Formula & Symmetry & experiment & Method & Remark & ω$_{max}$(Γ) [cm⁻¹] \\
\hline
GaCr$_{5}$S$_{8}$ & Cm, #8 & - & r²SCAN & has imaginary modes; without LO-TO splitting & 386 \\
Rb$_{3}$KTl$_{2}$Cl$_{6}$ & C2/m, #12 & - & r2SCAN+rVV10 & without LO-TO splitting & 153 \\
Na$_{4}$Cd$_{2}$Si$_{3}$O$_{10}$ & C2/c, #15 & - & r²SCAN & without LO-TO splitting & 1043 \\
BaInCrF6 & P3m1 & - & r2SCAN+U & without LO-TO splitting & 526 \\
Mg2RuH6 & Fm-3m & - & r²SCAN & has imaginary modes; without LO-TO splitting & 2048 \\
LiBa$_{2}$ReN$_{4}$ & P2$_{1}$/m, #11 & - & r²SCAN & without LO-TO splitting & 974 \\
Gd$_{2}$Cu(SO$_{4}$)$_{2}$(TeO$_{3}$)$_{2}$ & P-1, #2 & - & r²SCAN & without LO-TO splitting & 1187 \\
tetragonal Cr$_{5}$Si$_{3}$ & - & - & r²SCAN & without LO-TO splitting & 563 \\
ScTi2O5 & Cc & - & r2SCAN+U & without LO-TO splitting & 725 \\
antifluorite K2ReCl6 & Fm-3m & highest zone-centre phonon = 359 cm⁻¹ (cubic, powder, Raman and INS) & r2SCAN+rVV10 & has imaginary modes; without LO-TO splitting & 359 \\
Sm3Ga5O12 & Ia-3d & - & r²SCAN & without LO-TO splitting & 729 \\
Nb$_{7}$Ru$_{6}$B$_{8}$ & P6/m, #175 & - & r²SCAN & without LO-TO splitting & 669 \\